Calculated properties

Mg5Se6Zn in R3; PET-MAD-S 1.6 (machine-learned potential); E_f -1.4 eV/atom
AgAuMg6 in P4/mmm; WC (remark: doubtful: it includes the strain energy of another functional's geometry); E_f -0.2 eV/atom
Sn2ZrTiO6 in P4mm; PW91 (remark: doubtful: it includes the strain energy of another functional's geometry); E_f -2.4 eV/atom
Al5As2Sb3 in I-4m2; DFT (PBEsol); E_f -0.2 eV/atom
L12 Al3Zr; MACE-MPA-0 (machine-learned potential); E_f -0.5 eV/atom; vs measured: Al3Zr (I4/mmm): formation enthalpy = -206 kJ/mol (at 298 K, by solution calorimetry)
Si4VW in C2/m; SCAN (remark: doubtful: it includes the strain energy of another functional's geometry); E_f -0.3 eV/atom
Hf2ZrTiS8 in P2/m; DFT-LDA (remark: doubtful: it includes the strain energy of another functional's geometry); E_f -1.6 eV/atom
Cd4SSe2Te in Pmm2; PET-OMAD-S+D3(BJ) (machine-learned potential); E_f -0.5 eV/atom
ScCd2 in Fd-3m; r2SCAN meta-GGA; E_f -0.2 eV/atom
Ge4N4OS in Cm; vdW-DF-cx (remark: doubtful: it includes the strain energy of another functional's geometry); E_f -0.4 eV/atom
HgSe2Zn in P3m1; DFT-LDA; E_f -0.4 eV/atom
GeHf2O8Zr in Pm; DFT (PBEsol); E_f -3.1 eV/atom